Simulation summary

When Ca7Ni12TiO32 (Cm) is calculated with r²SCAN+U, the mass density is 4.51 g/cm³ and the energy relative to competing phases is 58 meV/atom. When a Ba2Ag2Te3(10-1) slab (C2/m) is calculated with the study of adsorption in HSE06 (starting from r²SCAN's structures), the E_ads of CO (HSE06) is -0.15 eV. We ran DFT-r2SCAN on TiSi (P63/mmc) and found that its net magnetization is 0.00 μ_B/atom. When LaFeTeO6 (P-31c) is calculated with DFT-HSE06, the net magnetization is 0.00 μ_B/atom. When TmAuW2O8 (Pmmn) (no spin) is calculated with DFT-HSE06 (remark: 4f levels left out), the calculated smallest valence-to-conduction band separation at the same k-point is 4.57 eV. We ran DFT-HSE06 on CoAl7Si8O28 (P1) and found that its calculated band gap is 3.57 eV. When Co2PdNb4S12 (C2/m) is calculated with DFT-r2SCAN, the interlayer sliding barrier is 2.20 meV/Å^2 and the barrier height for layer gliding (at the higher-barrier gap where there are two) is 2.20 meV/Å^2. When Bi6SbO12 (R-3) is calculated with DFT-r2SCAN, the formation energy per atom is -1.28 eV atom⁻¹. We ran DFT-PBEsol on Ca2CrNbO6 (P21/c) and found that its volume is 11.2 A^3/atom. When Sc2Ni5B4 (C2/m) is calculated with DFT-r2SCAN, the net magnetization is 0.00 μ_B/atom. When a NbPd2Te3(10-1) slab (P21/m) is calculated with DFT-r2SCAN, the vacuum work function is 4.89 eV. We ran RPA on RPBE's orbitals, for r²SCAN's lowest face on α-W2C (P-3m1) and found that its surface formation energy calculated within the random-phase approximation (RPA) is 2.21 J/m2. When La5Sn4 (Pnma) is calculated with DFT-r2SCAN, the volume is 33.7 A^3/atom. In experiments on it, the volume is 32.83 Å³/atom (diffraction). We ran DFT-r2SCAN on Ti2GeN (P63/mmc) and found that its formation energy per atom is -1.30 eV atom⁻¹. When LaRuGeH (P4/nmm) is calculated with DFT-r2SCAN, the G-modulus is 55 GPa and the Young modulus is 136 GPa. When a LaYO2(01-12) slab (R-3m) is calculated with DFT-r2SCAN, the vacuum work function is 2.41 eV. We ran DFT-r2SCAN on Tb2NiAl4Si2 (I4/mmm) and found that its formation energy per atom is -0.67 eV atom⁻¹. When the (001) surface of TlBa16Cu31O32 (C2/m) is calculated with DFT-r2SCAN (remark: may be polar), the E_surf is 0.76 J/m2. We ran r²SCAN, from the Fermi surface on MnRhGe (Pnma) and found that its average plasma frequency ωp is 3.08 eV. When a Cu2Al2TeS3(110) slab (C2) is calculated with r²SCAN+rVV10, the E_surf is 0.65 J/m2. We ran r²SCAN+rVV10 on MnCN2 (R-3m) and found that its volume is 11.2 A^3/atom. When Ce3Zr5O16 (C222) is calculated with DFT-HSE06, the calculated smallest valence-to-conduction band separation at the same k-point is 3.55 eV. When SrTiO3 (R-3) is calculated with DFT-r2SCAN, the volume is 13.2 A^3/atom. In the lab, SrTiO3 (Pm-3m) shows a volume of 11.91 Å³/atom (diffraction). When a La4SiO2(130) slab (Cmcm) is calculated with DFT-r2SCAN, the E_surf is 0.74 J/m2.